In2GaAlO6 (space group P-6m2) (-0.8% uniaxial strain along [0001]) was studied in PBEsol+D3(BJ) (remark: doubtful), where its hole mass (harmonic mean over directions) equals 1.775 m_e. Within DFT (PBEsol), chalcopyrite copper gallium selenide (space group I4̄2d) is found to have a density of 5.567 g/cm³, a mean distance to the nearest neighbour of 2.402 Å, a lattice constant a of 5.590 Å, a lattice constant c of 11.12 Å and a mean distance from the Ga site to its 4 nearest neighbours of 2.445 Å. In experiments on it, the density is 5.56 g/cm³ (chalcopyrite) and a = 5.6 Å (experimental value quoted from Hahn et al.). Cs4ZnCl6 (space group Im-3m) (at 3 GPa) was studied in PBE0@PBE, where its computed smallest direct gap equals 6.231 eV. Within DFT (PBE), AgCuAl₂ (space group P6̄m2) (biaxially strained by -0.5% in the (0001) plane) is found to have a density of states within about 0.2 eV of the Fermi level of 0.244 states/eV per atom, an energy relative to the unstrained cell of 0.430 meV/atom and a mean in-plane stress, positive in tension of -1.046 GPa.